| Compound | Space group | System | experiment | Method | Calculated bandgap [eV] |
|---|---|---|---|---|---|
| Au6CdZrSe6 | R3 | - | - | GGA-PBE | 0.49 |
| Bi2Sb2STe5 | P1 | - | - | PBE0 | 1.06 |
| Mg2ZnHgSeTe3 | Pm | - | - | B3LYP | 1.49 |
| Cd2ZnS2Se(100) surface | Imm2 | 6.1 Å film | - | PBE+D3(BJ) | 1.86 |
| HfTiN2(100) surface | P4/nmm | 9.4 Å film | - | GGA-PBE | 0.00 |
| alpha-germanium selenide | Pnma | 2D form, 2 layers | GeSe (Pnma): band gap = 1.26 eV (nanostructure, 4 layers, diffuse reflectance) | DFT-LDA | 0.97 |
| In2GaAs3(11-20) surface | P3m1 | 8.4 Å film | - | HSEsol | 1.60 |
| β-germanium nitride(0001) surface | P63/m | 6.2 Å film | - | HSE06@PBE | 2.19 |